Calculated properties

rev-vdW-DF2 gives Sn2SbGaTe5 in P3m1 (remark: doubtful: it includes the strain energy of another functional's geometry) an E_f of -0.2 eV per atom.
PBEsol gives Mg4In8SbAs3 in Cm an E_f of -0.1 eV per atom.
r²SCAN predicts that lanthanum titanium germanide (LaTiGe2) in Cmcm (remark: doubtful: it includes the strain energy of another functional's geometry) has an E_f of -0.8 eV per atom.
optB88-vdW gives a sheet of indium selenide (InSe) in R3m (thickness 1 layer) an E_f of -0.5 eV per atom.
PET-MAD-S 1.6 (machine-learned potential) predicts that β-Pd2As has an E_f of -0.4 eV per atom.
PBEsol gives Ga4Sb2AsP in P-42m an E_f of -0.2 eV per atom.
PET-OMAD-S (machine-learned potential) predicts that Pb2STe in C2/m has an E_f of -0.4 eV per atom.
PBE gives Zn4S3O in P3m1 an E_f of -0.9 eV per atom.
PET-OMat-S (machine-learned potential) gives magnesium aluminum boride (MgAlB4) in Immm an E_f of -0.1 eV per atom.
PBE+D3 predicts that AuGa2 in Fm-3m (remark: doubtful: it includes the strain energy of another functional's geometry) has an E_f of -0.2 eV per atom.
PBE+D3(BJ) predicts that a sheet of BiSbSeTe2 in C2/m (thickness 1 layer) has an E_f of -0.2 eV per atom.
PET-OMAD-S (machine-learned potential) predicts that HgMg5S4Se2 in Cm has an E_f of -1.2 eV per atom.
PBE gives GaAlPSb in R3m (remark: doubtful: it includes the strain energy of another functional's geometry) an E_f of -0.2 eV per atom.
PBEsol predicts that yttrium scandium nitride (Y3Sc4N7) in C2/m has an E_f of -1.9 eV per atom.
PET-OMAD-S (machine-learned potential) gives Zr8C7N in Fm-3m an E_f of -1.1 eV per atom.
r²SCAN predicts that a sheet of rhombohedral WS2 (thickness 1 layer) (remark: doubtful: it includes the strain energy of another functional's geometry) has an E_f of -0.9 eV per atom.
PET-MAD-S 1.6 (machine-learned potential) gives titanium niobium nitride (Ti2NbN3) in I4/mmm an E_f of -1.7 eV per atom.
PET-OMat-S (machine-learned potential) gives hafnium zirconium tantalum nitride (Hf2ZrTa3N6) in P-62m an E_f of -1.4 eV per atom.
r²SCAN gives SnGe3 in P-3m1 an E_f of 0.1 eV per atom.
MACE-MPA-0 (machine-learned potential) gives Ca3PI3 in I4132 an E_f of -1.6 eV per atom.
PBEsol predicts that SrPbZrTiO6 in I-4 (remark: doubtful: it includes the strain energy of another functional's geometry) has an E_f of -2.9 eV per atom.
PBEsol gives the Pd-Sn compound PdSn4 in Ccce an E_f of -0.3 eV per atom. As measured, PdSn4 (Ccce) has a formation enthalpy of -135 kJ/mol, or -0.2798 eV/atom.
PET-OMat-S+D3(BJ) (machine-learned potential) predicts that ScInN2 in Pmmn has an E_f of -1.0 eV per atom.
PBEsol gives Al2InGaTe4 in I222 an E_f of -0.2 eV per atom.